First-principles data

Zr3P (Cmcm, No. 63) by DFT-r2SCAN -> atomic volume 20 Å³/atom
Hf6AgAu (P4/mmm, No. 123) by DFT-r2SCAN -> atomic volume 21 Å³/atom
HfRuRh2In2 (P3m1, No. 156) by DFT-r2SCAN -> atomic volume 17 Å³/atom
Hf7ZrO16 (P-42m, No. 111) by DFT-r2SCAN -> atomic volume 14 Å³/atom
Ba3TiO5 (I4/mcm, No. 140) by DFT-r2SCAN -> atomic volume 18 Å³/atom
Ta8CoSi3 (P422, No. 89) by DFT-r2SCAN -> atomic volume 16 Å³/atom
rhombohedral BaTiO3 (R3m) by DFT-r2SCAN -> atomic volume 13 Å³/atom; vs measured: volume 12.84 Å³/atom (diffraction)
Hf3NbN (Pm-3m) by DFT-r2SCAN -> atomic volume 18 Å³/atom